{"compound": "ordered GaAs0.75Sb0.25", "space_group": "Amm2", "system": "using the Ga4P3Sb cell parameters", "method": "SevenNet-l3i5 (machine-learned potential)", "remark": "without LO-TO splitting", "highest Γ-point phonon frequency [cm-1]": 255}
{"compound": "KBi2", "space_group": "Fd-3m", "method": "PET-OMat-S (machine-learned potential)", "longitudinal wave speed cL in a polycrystal [km s⁻¹]": 2.586, "transverse wave speed cT in a polycrystalline solid [km s⁻¹]": 1.312, "Debye temperature from elastic constants [K]": 131.6, "measured": "Debye temperature = 123.4 K (single crystal, calorimetric, low-temperature specific heat)"}